{"compound": "fcc iridium", "measured": "bulk modulus = 326 GPa (powder, synchrotron XRD in diamond anvil cell)", "method": "vdW-DF-cx", "bulk modulus [GPa]": 382}
{"compound": "GeMnSe4", "space_group": "C2/m, no. 12", "method": "rVV10", "bulk modulus [GPa]": 43}
{"compound": "TiTe3Se", "space_group": "Ama2, no. 40", "method": "r2SCAN", "bulk modulus [GPa]": 32}
{"compound": "ZnB2GeN4", "space_group": "I-42m", "method": "N12", "bulk modulus [GPa]": 265}
{"compound": "Co4ZnGaN2", "space_group": "P-6m2, no. 187", "method": "PET-OMat-S (machine-learned potential)", "bulk modulus [GPa]": 186}
{"compound": "Co4PtNi4", "space_group": "I4/mmm", "method": "EAM (force field)", "bulk modulus [GPa]": 185}
{"compound": "NbNiMo4", "space_group": "Cmmm, no. 65", "system": "with the lattice vectors of NbWMo4", "method": "r2SCAN", "bulk modulus [GPa]": 187}
{"compound": "Ag8Cu", "space_group": "C2/m", "method": "EAM (force field)", "bulk modulus [GPa]": 109}
{"compound": "PtSi (platinum monosilicide)", "space_group": "P6_3/mmc, no. 194", "method": "PBEsol", "bulk modulus [GPa]": 201}
{"compound": "CoNi5Si6", "space_group": "Pmm2, no. 25", "method": "PET-OMat-S (machine-learned potential)", "bulk modulus [GPa]": 182}
{"compound": "Sc2S2Se", "space_group": "R-3m, no. 166", "method": "rev-vdW-DF2", "bulk modulus [GPa]": 37}
{"compound": "Cd4S2SeTe", "space_group": "R3m", "method": "PET-OMat-S (machine-learned potential)", "bulk modulus [GPa]": 60}
{"compound": "C4H12I6O4Ta2", "space_group": "P-1, no. 2", "method": "rVV10", "bulk modulus [GPa]": 12}
{"compound": "WPd8", "space_group": "I4/mmm, no. 139", "method": "r2SCAN", "bulk modulus [GPa]": 204}
{"compound": "Ti2Mo5", "space_group": "C2/m, no. 12", "method": "PET-OMAD-S (machine-learned potential)", "bulk modulus [GPa]": 205}
{"compound": "Cs2K2Mg4Sb3As", "space_group": "I4mm, no. 107", "method": "PBEsol", "bulk modulus [GPa]": 20}
{"compound": "ScAuIn", "space_group": "P-62m", "method": "PBEsol", "bulk modulus [GPa]": 106}
{"compound": "SnPtO4", "space_group": "I4_1md, no. 109", "method": "MACE-MPA-0 (machine-learned potential)", "bulk modulus [GPa]": 175}
{"compound": "Ca2SnO4 (dicalcium stannate)", "space_group": "I4/mmm, no. 139", "system": "pressurized to 16 GPa", "measured": "Ca2SnO4 (orthorhombic Pb2PtO4-type, Pbam): bulk modulus = 125 GPa (300 K, high-pressure synchrotron powder XRD)", "method": "HSE06", "remark": "doubtful: two programs disagree under PBEsol", "bulk modulus [GPa]": 203}
{"compound": "MgScZr", "space_group": "I4mm, no. 107", "method": "MACE-MPA-0 (machine-learned potential)", "bulk modulus [GPa]": 60}
{"compound": "SnGe2", "space_group": "C222_1, no. 20", "method": "PBEsol", "bulk modulus [GPa]": 51}
{"compound": "YScS", "space_group": "P4/nmm, no. 129", "method": "SG4", "bulk modulus [GPa]": 86}
{"compound": "Hf5Ir", "space_group": "C2/m", "method": "PET-MAD-S 1.6 (machine-learned potential)", "bulk modulus [GPa]": 109}
{"compound": "GaAsO4", "space_group": "P21/c", "method": "PBEsol", "bulk modulus [GPa]": 205}
{"compound": "NiAgCu2In2", "space_group": "P3m1", "method": "r2SCAN", "bulk modulus [GPa]": 117}
{"compound": "full-Heusler TiFe2Ge", "method": "r2SCAN", "bulk modulus [GPa]": 233}
{"compound": "FeCoPd5", "space_group": "R3m", "method": "EAM (force field)", "bulk modulus [GPa]": 191}
{"compound": "La2CoIn8", "space_group": "P4/mmm", "method": "PBEsol", "bulk modulus [GPa]": 67}
{"compound": "Ta2W3Ti2", "space_group": "R-3m, no. 166", "method": "r2SCAN", "bulk modulus [GPa]": 214}
{"compound": "ZrMo3", "space_group": "Fm-3m, no. 225", "method": "EAM (force field)", "bulk modulus [GPa]": 234}
{"compound": "Ca5BiPO2", "space_group": "Cm, no. 8", "method": "MACE-MPA-0 (machine-learned potential)", "bulk modulus [GPa]": 48}
{"compound": "CrNi3", "space_group": "Pmmm, no. 47", "method": "PBEsol", "bulk modulus [GPa]": 245}